Simulation summary

Cu2S3Si in #36, (010)-plane biaxial strain: +1.5% by r2SCAN -> calculated smallest direct gap 1.654 eV [measured: unstrained Cu2S3Si (Cc): band gap = 2.56 eV (powder)]
N9Sb in #148, under 2 GPa pressure by evGW@r²SCAN -> calculated smallest direct gap 4.874 eV
rock-salt strontium oxide, (110)-plane biaxial strain: -1.2% by HSE06 -> calculated smallest direct gap 4.828 eV [measured: unstrained SrO (NaCl structure, Fm-3m): smallest direct gap = 5.79 eV (2 K, at X)]
HgMg2Te8Zn5 in #156 by HISS -> calculated smallest direct gap 1.862 eV, hole mass (harmonic mean over directions) 0.315 m_e
AlAs2In3P2 in #5 by r²SCAN+SOC -> calculated smallest direct gap 1.097 eV
γ-indium monoselenide in #160, under 4 GPa pressure by revM06 -> calculated smallest direct gap 2.663 eV [measured: InSe (rhombohedral, R3m) at ambient pressure: smallest direct gap = 1.35 eV]
LaYO3 (lanthanum yttrium oxide) in #187 by DD-r²SCANH+SOC -> calculated smallest direct gap 4.890 eV
Al2MgS2SeTe in #1 by TASK -> calculated smallest direct gap 3.962 eV
WZ aluminum arsenide, under 1 GPa pressure by LDA -> calculated smallest direct gap 1.775 eV [measured: AlAs (F-43m) at ambient pressure: smallest direct gap = 3.13 eV (Γ point)]
MgSeTe4Zn4 in #44 by HSE06 -> calculated smallest direct gap 2.257 eV
O3SiSn in #148 by PBEsol -> calculated smallest direct gap 3.001 eV
Ga4AlP5 in Imm2 by rVV10 -> calculated smallest direct gap 1.693 eV
AlAs2Ga3P2 in #35 by WC -> calculated smallest direct gap 1.240 eV
ZnSnP2 in P-4m2, +1% biaxial strain in the (001) plane by MS2 -> calculated smallest direct gap 0.932 eV [measured: unstrained ZnSnP2 (I-42d): band gap = 1.45 eV (298 K)]
Mg3ZnS2Se2 in R3m by evGW0@r²SCAN -> calculated smallest direct gap 4.036 eV
chalcopyrite lithium indium telluride in #122, (110)-plane biaxial strain: +0.8% by B1WC -> calculated smallest direct gap 2.229 eV [measured: unstrained LiInTe2 (chalcopyrite, I-42d): band gap = 1.46 eV]
CGeSi2 in #122, (001)-plane biaxial strain: -1.5% by GFN1-xTB (tight binding) -> calculated smallest direct gap 1.022 eV
LaO8V2Y in #119, under 12 GPa pressure by r²SCAN+SOC -> calculated smallest direct gap 3.489 eV
CdI2-type SiS2 in P-3m1, -0.5% uniaxial strain along [11-20] by HSE06+D3(BJ) -> calculated smallest direct gap 2.883 eV
BaSrMgTeO6 in Cm by HSE06 (remark: doubtful) -> calculated smallest direct gap 4.297 eV, hole mass (harmonic mean over directions) 1.183 m_e
Mg2Cd3S5 in R3m, +1.5% biaxial strain in the (0001) plane by PBEsol -> calculated smallest direct gap 1.569 eV
Mg4Se5Zn in #160, uniaxially strained by +3% along [1-100], zero transverse strain by r2SCAN -> calculated smallest direct gap 2.363 eV
InN8Sc7 in #123 by HSE06 -> calculated smallest direct gap 1.058 eV
As2S2Se in R-3m by rev-vdW-DF2 -> calculated smallest direct gap 0.605 eV
CdLiO4P in #82 by PBEsol -> calculated smallest direct gap 3.942 eV
AgCuIn2Se2Te2 in #1, shear strain of +2.25% between the [010] and [100] directions by TPSSh -> calculated smallest direct gap 0.614 eV
AtCl2Li3 in #44, (001) biaxial strain, ε_∥ = +2.4%, ε_⊥ = 0 by r2SCAN -> calculated smallest direct gap 3.886 eV
AlIn3P3Sb in #8 by DD-r²SCANH -> calculated smallest direct gap 0.928 eV
Sr3As2 (strontium arsenide) in #164, cell parameters taken from Ca3As2 by r2SCAN (remark: doubtful: it relaxed to a cell whose proportions differ from the given one's by over 8%) -> calculated smallest direct gap 1.847 eV
GeF2 (germanium difluoride) in #19 by r²SCAN+rVV10 -> calculated smallest direct gap 4.761 eV
Si3Sn in #63 by r²SCAN0 -> calculated smallest direct gap 1.758 eV
bixbyite In2O3 in Ia-3, +3% biaxial strain in the (111) plane by HSE06 -> calculated smallest direct gap 2.384 eV [measured: unstrained In2O3 (cubic bixbyite, Ia-3): band gap = 2.7 eV (single crystal, photoemission)]